Computed values

We ran revTPSS on the La-Rh-Ni compound La2Rh3Ni (No. 166) and found that its mean atomic volume is 18 A^3/atom.
When Na2AgPoF (No. 123) is calculated with GGA-PBEsol, the mean atomic volume is 21 A^3/atom.
Experiment gives NbSe2Cl2 (P-1) a volume of 23.68 Å³/atom (diffraction). When NbSe2Cl2 (No. 12) is calculated with HSE06+D3(BJ), the mean atomic volume is 22 A^3/atom.
When the Lu-Cu-Ga compound LuCuGa (No. 194) is calculated with PET-OMAD-S (machine-learned potential), the mean atomic volume is 18 A^3/atom.
We ran r²SCAN on MgScNO (No. 123) (P = 2.5 GPa) and found that its mean atomic volume is 10 A^3/atom.
We ran PET-OMAD-S (machine-learned potential) on KNaIn2Br4 (P2/m) and found that its mean atomic volume is 33 A^3/atom.
When Cs2YbCl4 (cesium ytterbium chloride) (No. 139) (P = 3 GPa) is calculated with SevenNet-0 (machine-learned potential), the mean atomic volume is 32 A^3/atom.
We ran HSE06 on LaFe2SiP (No. 107) and found that its mean atomic volume is 15 A^3/atom.
Experiment gives GaAs (F-43m) a volume of 22.59 Å³/atom (diffraction). When GaAs (P63/mmc) is calculated with r²SCAN, the mean atomic volume is 19 A^3/atom.
When Rb3AgTe (rubidium silver telluride) (No. 176) is calculated with SOGGA, the mean atomic volume is 42 A^3/atom.
We ran r2SCAN+SOC on TiV2Ga4 (I4/mmm) and found that its mean atomic volume is 15 A^3/atom.
We ran rev-vdW-DF2 on BaMgAsF (P4/nmm) and found that its mean atomic volume is 24 A^3/atom.